DFT results

With B3LYP, we obtain for SnSiO4 [F-43m] a calculated Eg (direct) of 4.867 eV.
With vdW-DF-cx, we obtain for Pt2Pd2GeSi3 [Pm, monoclinic] (-2.4% biaxial strain in the (001) plane, other dimensions held) a near-Fermi-level density of states (DOS, window half-width ≈ 0.2 eV) of 0.268 states/eV per atom.
With revPBE+D3(BJ), we obtain for hcp Ag [P63/mmc] (remark: without LO-TO splitting) a highest Γ-point phonon frequency of 198 cm^-1.
With PET-OMat-S (machine-learned potential), we obtain for RuNiSi3 (ruthenium nickel silicide) [I4mm, tetragonal] an average volume per atom of 13 Å³/atom.
With DFT-PBE, we obtain for Y2Ni12As7 (yttrium nickel arsenide) [P-6, hexagonal] a ΔHf of -0.5 eV/atom.
Calculations on ScAlN2 [P3m1] (at 15 GPa) with GW (G0W0 from PBEsol) yield a calculated Eg (direct) of 3.310 eV.
With HSEsol, we obtain for magnesium metagermanate ilmenite a calculated Eg (direct) of 5.469 eV. In experiments on MgGeO3 (Pbca), the optical gap is 5.68 eV (polycrystal, 295 K, diffuse reflectance).
Calculations on Hg2SeTe [R3m, rhombohedral] (-1% uniaxial strain along [0001]) with PBE+D3 yield a strain energy of 0.474 meV/atom and a uniaxial stress σ (positive in tension) of -0.424 GPa.
With PET-OMat-S (machine-learned potential), we obtain for MoNbSi2 (molybdenum niobium silicide) [R-3m, rhombohedral] a bulk modulus B of 141 GPa.
With PET-MAD-S 1.6 (machine-learned potential), we obtain for cubic indium nitride (+3% biaxial strain in the (111) plane, other dimensions held) a strain energy of 27.54 meV/atom and an average in-plane normal stress (+ tensile, − compressive) of 8.754 GPa.
Calculations on Ba2HgFeS4 (barium mercury iron sulfide) [P4/mmm, tetragonal] (+1% biaxial strain in the (110) plane) with HSEsol yield a maximum spin magnetic moment on a single atom of 3.280 μ_B.
With RPBE, we obtain for VWC (vanadium tungsten carbide) [Pmn21, orthorhombic] (-0.8% uniaxial strain along [100]) a near-Fermi-level density of states (DOS, window half-width ≈ 0.2 eV) of 0.539 states/eV per atom.
With PET-OMat-S (machine-learned potential), we obtain for FeCo2Ni intermetallic [P-6m2, hexagonal] an average volume per atom of 11 Å³/atom.
With PBE+D3(BJ), we obtain for MoWS2Te2 [P-6m2, hexagonal] (-1.5% biaxial strain in the (0001) plane) a minimum optical phonon frequency ω_min at the Γ point (imaginary modes negative) of 30.64 cm^-1.
With DFT (r2SCAN), we obtain for a sheet of PbSe (-0.5% uniaxial strain in its plane, at right angles to a shortest lattice vector) (remark: doubtful) a hole conductivity effective mass (directional harmonic mean) of 0.144 m₀.
With DFT-PBEsol, we obtain for Sn2SbI [P-6m2] a near-Fermi-level density of states (DOS, window half-width ≈ 0.2 eV) of 0.175 states/eV per atom, an average Fermi velocity of 6.443 10⁵ m/s, a VRH Poisson's ratio of 0.299, a polycrystalline longitudinal sound velocity of 3.024 km/s, an aggregate shear-wave velocity VS of 1.618 km/s and a ΘD (elastic) of 168.2 K.
With DFT-PBE, we obtain for SmO [Fm-3m] (at 3 GPa) a length of lattice vector a of 4.990 Å, a theoretical density of 8.894 g cm⁻³, an average distance from each atom to its closest neighbor of 2.495 Å, a minimum distance from Sm to its nearest neighbors of 2.495 Å, a d_max from Sm to its first coordination shell of 2.495 Å and a volumetric strain of -2.715 %. When SmO (Fm-3m) at ambient pressure is measured, a = 4.943 Å (powder).
With PBEsol0, we obtain for ZnGeN2 (zinc germanium nitride) [R3m, rhombohedral] (+1.6% biaxial strain in the (0001) plane) a calculated Eg (direct) of 0.983 eV. In experiments on unstrained ZnGeN2 (Pna21), the band gap is 3.2 eV (powder, diffuse reflectance at room temperature).
With rev-vdW-DF2, we obtain for Ga3AlB2N6 [Amm2] an average volume per atom of 13 Å³/atom.
Calculations on lithium calcium aluminum fluoride (LiCAF) with DFT (LDA) yield an electron effective mass m* of 0.57 m₀.
With PBE+D3(BJ), we obtain for WVS4 [P-6m2] (+1% uniaxial strain along [1-100]) a near-Fermi-level density of states (DOS, window half-width ≈ 0.2 eV) of 0.303 states/eV per atom, a spin polarization around the Fermi energy of -39.79 %, a maximum spin magnetic moment on a single atom of 0.704 μ_B, a strain energy of 1.004 meV/atom and a uniaxial stress σ (positive in tension) of 2.027 GPa.
With PBE0@PBE, we obtain for NaTlO (sodium thallium oxide) [P63mc, hexagonal] (+1% biaxial strain in the (0001) plane) a calculated Eg (direct) of 3.363 eV.
Calculations on ScGaAl2N4 [P-42m] (at 10 GPa) with DFT-PBEsol yield an average volume per atom of 11 Å³/atom.
Calculations on Hf3Se5Te [P3m1, trigonal] with DFT (LDA) (remark: doubtful) yield a near-Fermi-level density of states (DOS, window half-width ≈ 0.2 eV) of 0.122 states/eV per atom.
Calculations on KYHg2Cl8 (potassium yttrium mercury chloride) [Cm, monoclinic] with DFT-PBEsol yield a ΔHf of -1.4 eV/atom.
With DFT (r2SCAN), we obtain for Pb2Bi [P6/mmm] a minimum optical phonon frequency ω_min at the Γ point (imaginary modes negative) of -41.25 cm^-1.
With MS2, we obtain for Zr2P3I3 [Pm, monoclinic] a near-Fermi-level density of states (DOS, window half-width ≈ 0.2 eV) of 0.199 states/eV per atom.
With PBE+D3, we obtain for ferroelectric sodium nitrite (+1% uniaxial strain along [010]) a strain energy of 0.171 meV/atom and a uniaxial stress σ (positive in tension) of 0.526 GPa.
Calculations on WHfS2Te2 [P-6m2, hexagonal] (-3% biaxial strain in the (0001) plane) with vdW-DF-C09 yield a calculated E_gap of 0.0 eV.
Calculations on BiOF (bismuth oxyfluoride) [R-3m, rhombohedral] (-2.4% biaxial strain in the (0001) plane) with DFT-PBEsol yield a minimum optical phonon frequency ω_min at the Γ point (imaginary modes negative) of 69.33 cm^-1, an average electronic part of the relative permittivity of 4.759, a long-wavelength index of refraction (isotropic average) of 2.182 and a birefringence (ne − no) of -0.172. In experiments on unstrained BiOF (zavaritskite, P4/nmm), the refractive index is 2.213 (at 589 nm).
Calculations on Cu2CN2 [I4/mmm] (-0.75% biaxial strain in the (100) plane) with MACE-MPA-0 (machine-learned potential) yield an average volume per atom of 13 Å³/atom.
Calculations on GeSi2N4 [Pm] with DFT-PBE yield a calculated Eg (direct) of 3.636 eV.